Crystal; Space group; Case; experiment; Theory; Remark; Result
CdMg4O5; I-4m2; -; -; r²SCAN; -; average volume per atom 12.7 A^3/atom
BaO6SrZr2; Amm2; -; -; GGA-PBEsol; -; effective mass of electrons 0.51 m₀
Mg5S3Te2; I-4m2; -; -; GGA-PBE; -; effective mass of electrons 0.23 m₀
ScAlN2; Pmc21; Pm order with 67% unlike pairs; -; AM05; doubtful: it includes the strain energy of another functional's geometry; ΔE vs. P3m1 order -47.39 meV per atom
AlGa2InO6; R3; -; -; MACE-MPA-0 (machine-learned potential); -; average volume per atom 10.4 A^3/atom
TaW3; Ama2; uniaxial strain ∥ [001]: +2.25%, transverse dimensions constant; -; PET-OMat-S (machine-learned potential); -; "strain energy per atom 9.895 meV per atom; applied uniaxial stress (σ > 0 for tension) 8.146 GPa"
Cd3SSeTe; P3m1; -; -; PW91; -; formation energy per atom -0.55 eV per atom
SnPbO3; Amm2; on the lattice of SnGeO3; -; LDA; without LO-TO splitting; highest Γ-point phonon frequency 786 cm⁻¹
Cd2Hg3MgSe6; P3m1; uniaxial strain ∥ [1-100]: +1%; -; PET-OMat-S (machine-learned potential); -; average volume per atom 29.9 A^3/atom
Ge5S2Se3; R-3m; -; -; GGA-PBE; -; formation energy per atom -0.20 eV per atom
wurtzite BP; P6_3mc; -; BP (F-43m): volume 11.68 Å³/atom (diffraction); PET-MAD-S 1.6+D3(BJ) (machine-learned potential); -; average volume per atom 11.6 A^3/atom
Mo4S7Se; P3m1; -; -; PBE+D3(BJ); -; "lattice parameter along the a axis 3.163 angstrom; lattice parameter c 24.30 angstrom; ρ_calc 5.418 g/cc; average nearest-neighbor distance 2.410 angstrom; shortest S nearest-neighbour distance 2.393 angstrom; distance from sulfur to the furthest atom in its first coordination sphere 2.402 angstrom"
Cu6TiW; Pmm2; -; -; GGA-PBEsol; -; formation energy per atom 0.12 eV per atom
orthorhombic SiS2; Ibam; at 4 GPa; -; revPBE+D3(BJ); -; calculated E_gap 2.21 eV
GeMoSi3Ti3; Pm; under biaxial strain of +2% in the (001) plane; -; GGA-PBE; -; DOS near E_F (about ±0.2 eV) 0.595 states/eV per atom
C3Si7; Imm2; -; -; SevenNet-0 (machine-learned potential); -; formation energy per atom 0.16 eV per atom
AgLiO6Ta2; R3; -; -; mBJ; -; calculated E_gap 2.75 eV
FeNi3Si4; R3; -; -; GGA-PBE; -; DOS near E_F (about ±0.2 eV) 0.384 states/eV per atom
CoCu2Ni4Pt; P3m1; at 5 GPa; -; GGA-PBE; -; total magnetic moment per atom 0.55 μB per atom
O2Ti; P4_2/mnm; at the lattice parameters of SnO2; unstrained O2Ti (rutile, P42/mnm): bulk modulus 216 GPa (298 K); PET-OMat-S (machine-learned potential); -; bulk modulus B 78 GPa
PbZnSeTe; Fmmm; -; -; revPBE; without LO-TO splitting; highest Γ-point phonon frequency 143 cm⁻¹
MoTa; R-3m; -; -; PET-OMat-S (machine-learned potential); -; average volume per atom 16.9 A^3/atom
Cd5S2SeTe2; R3m; -; -; PET-MAD-S 1.6 (machine-learned potential); without LO-TO splitting; highest Γ-point phonon frequency 280 cm⁻¹
MoS3SeW; P3m1; +2% biaxial strain parallel to (0001), zero out-of-plane strain; -; PBE+D3(BJ); -; "average nearest-neighbor distance 2.449 angstrom; shortest W nearest-neighbour distance 2.428 angstrom; distance from tungsten to the furthest atom in its first coordination sphere 2.428 angstrom"
Hf5Nb; Pmm2; -; -; GGA-PBEsol; -; average volume per atom 20.7 A^3/atom
C; -; sheet; -; GGA-PBE; -; "lattice parameter along the a axis 2.467 angstrom; average nearest-neighbor distance 1.424 angstrom; separation of the outermost nuclei along the surface normal 0.000 angstrom; shortest C nearest-neighbour distance 1.424 angstrom; distance from carbon to the furthest atom in its first coordination sphere 1.424 angstrom"
S; P3_221; -; S (amorphous, glassy): Poisson's ratio 0.379 (273 K); r²SCAN; doubtful: it relaxed to a cell whose proportions differ from the given one's by over 8%; "second-order elastic constant C33 120.9 GPa; second-order elastic constant C44 4.26 GPa; VRH Poisson's ratio 0.269"
TaMoN2Cl2; P-6m2; -; -; PBE+D3(BJ); -; average volume per atom 14.5 A^3/atom
S2Zr; P4_2/nmc; -; -; PBE+D3(BJ); -; average volume per atom 20.1 A^3/atom
Al2PSb; P4/mmm; -; -; GGA-PBEsol; -; DOS near E_F (about ±0.2 eV) 0.476 states/eV per atom
CoNiAs2; P-3m1; -1.6% uniaxial strain along [11-20]; -; PET-MAD-S 1.6 (machine-learned potential); -; average volume per atom 13.6 A^3/atom
Al2AsP; Cm; -; -; GGA-PBE; doubtful; effective mass of electrons 0.31 m₀